When wolframite-type magnesium tungstate (biaxial ε_∥ = +1%, (001) plane) is calculated with HSE06 hybrid DFT, the longest distance from O to its first shell of neighbours is 2.140 Å and the strain normal to the (001) plane is -0.639 %. When trigonal Cs2LiIrBr6 (No. 164) is calculated with rev-vdW-DF2 (remark: without LO-TO splitting), the top optical phonon is 290 cm⁻¹. When cubic PdPtIn2 (No. 225) is calculated with BEEF-vdW, the volume is 18.5 Å³ per atom. We ran PET-OMat-S (machine-learned potential) on orthorhombic V2CN (No. 38) and found that its volume is 9.6 Å³ per atom. When CdAg6Al (P-6m2) is calculated with MACE-MPA-0 (machine-learned potential), the elastic constant C44 is 23.30 GPa, the Poisson's ratio (Hill average) is 0.358, the longitudinal speed of sound in a polycrystal is 3.497 km/s, the transverse speed of sound in a polycrystal is 1.642 km/s and the elastic Debye temperature is 210.1 K. When PbCd5S6 (R3) (on the lattice of PbCd5Se6) is calculated with HSE06 hybrid DFT, the mean distance to the nearest neighbour is 2.666 Å and the mean distance from the S site to its 4 nearest neighbours is 2.713 Å. When tetragonal Li2MgSiSe4 (No. 82) is calculated with r2SCAN meta-GGA, the energy of formation is -1.14 eV per atom. When tetragonal ordered CdSi0.5Ge0.5N2 (No. 82) is calculated with HSE06 hybrid DFT, the energy of formation is -0.29 eV per atom. When tetragonal LaNi2P2 (No. 139) (P = 5 GPa) is calculated with DFT-LDA, the volume is 14.2 Å³ per atom. When LaNi2P2 (I4/mmm) at ambient pressure is measured, the volume is 15.47 Å³/atom (diffraction). We ran DFT (PBEsol) on SrInAlTe2Se2 (Pnc2) and found that its energy of formation is -0.93 eV per atom. When BeCdGe2As4 (I-4) is calculated with WC (remark: doubtful: the gap is so narrow that the bands may be inverted), the mean electron mass is 0.03 electron masses. When hexagonal AuPd (No. 187) is calculated with TM, the density of states within about 0.2 eV of the Fermi level is 0.621 states/eV per atom and the mean Fermi velocity is 5.261 10⁵ m/s. When tetragonal TaVWRu (No. 99) is calculated with DFT-LDA, the energy of formation is -0.23 eV per atom. We ran PET-OMat-S (machine-learned potential) on LaAg4Al2 (I4/mmm) and found that its energy of formation is -0.27 eV per atom. We ran r2SCAN meta-GGA on monoclinic ordered Sn0.5Ge0.5 (No. 12) (P = 6 GPa) and found that its longest distance from Ge to its first shell of neighbours is 2.582 Å and its change in volume is -8.590 %. We ran DFT (PBEsol) on rhombohedral ordered In0.6Al0.4As0.6Sb0.4 (No. 160) (remark: without LO-TO splitting) and found that its top optical phonon is 352 cm⁻¹. We ran DFT (PBEsol) on hexagonal strontium disilicide (SrSi2) (No. 186) (remark: without LO-TO splitting) and found that its top optical phonon is 411 cm⁻¹. We ran MACE-MPA-0 (machine-learned potential) on rhombohedral BaZnS2O8 (No. 148) and found that its volume is 13.3 Å³ per atom. When orthorhombic ordered Rb0.75Na0.25I (No. 65) is calculated with DFT (PBEsol) (remark: without LO-TO splitting), the top optical phonon is 109 cm⁻¹. When triclinic CaAgGaSe2S (No. 1) is calculated with DFT-LDA, the hole mass (harmonic mean over directions) is 1.024 m_e. We ran PBEsol+DMFT on thortveitite-type chromium(II) diphosphate (remark: not the ground state) and found that its largest lasting moment of a d shell in the paramagnet is 3.919 μB and its largest instantaneous moment of a d shell is 3.963 μB. We ran PET-OMAD-S (machine-learned potential) on hexagonal magnesium boron nitride (Mg3BN3) (No. 176) and found that its lowest optical phonon at the zone centre (negative if imaginary) is 229.4 cm⁻¹, its mean lattice thermal conductivity at 300 K is 13.90 W/(m K), its lattice thermal conductivity across the c axis at 300 K is 12.81 W/(m K), its lattice thermal conductivity along the c axis at 300 K is 16.08 W/(m K) and its mean lattice thermal conductivity at 300 K with a single isotope of each element is 14.30 W/(m K). When orthorhombic WAu3 (No. 47) is calculated with r2SCAN meta-GGA (remark: without LO-TO splitting), the top optical phonon is 161 cm⁻¹. When hexagonal cadmium sulfide (strained +0.75% in shear between [0001] and [1-100]) is calculated with PET-OMat-S+D3(BJ) (machine-learned potential) (remark: without LO-TO splitting), the top optical phonon is 297 cm⁻¹. In experiments on CdS (F-43m), the highest zone-centre phonon is 246 cm⁻¹ (film, 4.1 nm, 100 K, in situ resonant Raman). When BeZnTe2 (Pmn21) is calculated with r2SCAN+D3(BJ)-ATM, the mean electronic relative permittivity is 7.368 and the long-wavelength refractive index (mean over directions) is 2.714. When monoclinic NbNi4Ga (No. 12) is calculated with r2SCAN meta-GGA, the lowest optical phonon at the zone centre (negative if imaginary) is 116.6 cm⁻¹. We ran r2SCAN+SOC on orthorhombic V5Ge (No. 65) (in the V5Sn lattice) and found that its density of states within about 0.2 eV of the Fermi level is 0.888 states/eV per atom. When post-perovskite magnesium metagermanate (No. 63) is calculated with DFT-LDA, the highest zone-centre vibration of the computed cell is 750.0 cm⁻¹. When trigonal MoTa3Nb2C3 (No. 156) is calculated with DFT (PBEsol), the shear modulus (Hill average) is 130.7 GPa, the Young's modulus (Hill average) is 335.8 GPa, the elastic constant C11 is 477.0 GPa, the elastic constant C12 is 156.3 GPa, the elastic constant C13 is 147.2 GPa and the elastic constant C33 is 486.9 GPa. When LiCdP (R-3m) is calculated with PET-OMAD-S+D3(BJ) (machine-learned potential), the bulk modulus is 59 GPa. When tetragonal Mg5ZnO6 (No. 123) (biaxial ε_∥ = +2%, (001) plane) is calculated with RS-DDH, the calculated smallest direct gap is 6.374 eV. We ran PET-OMAD-S (machine-learned potential) on orthorhombic Cs4SnPbSb4 (No. 23) and found that its energy of formation is -0.35 eV per atom.